Within DFT (PBE), a sheet of OPb₄S₃ is found to have a formation enthalpy of -0.42 eV/atom. Within PET-MAD-S 1.6 (machine-learned potential), GeSb₂Se₂Te₂ (R3m) (remark: doubtful: it includes the strain energy of another functional's geometry) is found to have a formation enthalpy of -0.13 eV/atom. Within DFT (PBE), a sheet of NbS₄W (Pmma) (1 layer) (remark: doubtful: it includes the strain energy of another functional's geometry) is found to have a formation enthalpy of -0.93 eV/atom. Within PET-OMat-S (machine-learned potential), ordered ScAuSn₀.₅Ge₀.₅ (P4̄m2) is found to have a formation enthalpy of -0.73 eV/atom. Measurements on CoP (Pnma) find a formation enthalpy of -146 kJ/mol (298 K). Within DFT (LDA), CoP (cobalt monophosphide) (Pnma) (remark: doubtful: it includes the strain energy of another functional's geometry) is found to have a formation enthalpy of -0.76 eV/atom. When Al3Co (phase not stated) is measured, the formation enthalpy is -36.4 kcal/mol (298 K). Al₃Co (R3̄m) was studied in DFT (PBEsol), where its formation enthalpy equals -0.15 eV/atom. Within optB88-vdW, SnSi3Ge4 (I-42m) (remark: doubtful: it includes the strain energy of another functional's geometry) is found to have a formation enthalpy of 0.07 eV/atom. Within DFT (PBEsol), ordered Zn₀.₇₅Cd₀.₂₅Te (P4̄3m) is found to have a formation enthalpy of -0.39 eV/atom. Within DFT (r2SCAN), Ge3Si3N8 (Pm) is found to have a formation enthalpy of -0.71 eV/atom. Within PET-OMat-S (machine-learned potential), C₃Ta₂Ti (C2/m) is found to have a formation enthalpy of -0.77 eV/atom. BaCaLiMgZn₂ (Pm) was studied in WC (remark: doubtful: it includes the strain energy of another functional's geometry), where its formation enthalpy equals -0.11 eV/atom. Zr4Nb2SiCN4 (Cm) was studied in DFT (r2SCAN) (remark: doubtful: it includes the strain energy of another functional's geometry), where its formation enthalpy equals -0.93 eV/atom. Experiment gives SrSi (Cmcm) a formation enthalpy of -0.5358 eV/atom (powder, 298 K, Knudsen effusion mass spectrometry and weight loss). Within rev-vdW-DF2, SrSi (strontium monosilicide) (Cmcm) (remark: doubtful: it includes the strain energy of another functional's geometry) is found to have a formation enthalpy of -0.46 eV/atom. Measurements on K2O2 (Cmce) find a formation enthalpy of -494.1 kJ/mol (298.15 K). Within SevenNet-l3i5 (machine-learned potential), KO (potassium peroxide) (P6̄2m) is found to have a formation enthalpy of -1.05 eV/atom. MgCd4ZnO6 (Cm) was studied in MACE-MPA-0 (machine-learned potential), where its formation enthalpy equals -1.43 eV/atom. Within DFT (PBE), Rb2AgInBr3Cl3 (Fmm2) (remark: doubtful: it includes the strain energy of another functional's geometry) is found to have a formation enthalpy of -1.28 eV/atom. Ba2SrTi3O9 (P3m1) was studied in DFT (PBE), where its formation enthalpy equals -3.08 eV/atom. In the lab, Ti2N (P42/mnm) shows a formation enthalpy of -397.4 kJ/mol (handbook value quoted as experimental). Within DFT (PBE), δ′-dititanium nitride (remark: doubtful: it includes the strain energy of another functional's geometry) is found to have a formation enthalpy of -1.32 eV/atom. Experiment gives AlAs (F-43m) a formation enthalpy of -27.8 kcal/mol (298 K). Within DFT (r2SCAN), AlAs (aluminum arsenide) is found to have a formation enthalpy of -0.63 eV/atom. TaTiSi2 (Cmmm) was studied in MACE-MPA-0 (machine-learned potential), where its formation enthalpy equals -0.38 eV/atom. GeN₂OTi (Cm) was studied in MACE-MPA-0 (machine-learned potential), where its formation enthalpy equals -1.24 eV/atom. GaO₃Sc (R32) was studied in revPBE, where its formation enthalpy equals -2.46 eV/atom. Within TPSS, HfZrS4 (Cmmm) (remark: doubtful: it includes the strain energy of another functional's geometry) is found to have a formation enthalpy of -1.49 eV/atom. Within PBE+D3(BJ), BiCl₁₆Nb₂Sb (C2) is found to have a formation enthalpy of -1.24 eV/atom.